DFT results

Task: estimate the GGA-PBE result for cubic SrTiO3 (Pm-3m) (+2% biaxial strain in the (001) plane, other dimensions held).
Answer: effective mass of electrons 0.61 m_e
Measurements on SrTiO3 (Pm-3m) find an electron mass of 1.5 mₑ (a cyclotron mass, at a low temperature, by quantum oscillations, on electron-doped single crystals).

Task: estimate the GGA-PBEsol result for α-Si3N4.
Answer: effective mass of electrons 0.69 m_e
Experiment gives Si3N4 (amorphous) an electron mass of 0.5 m_e (film, approximate value).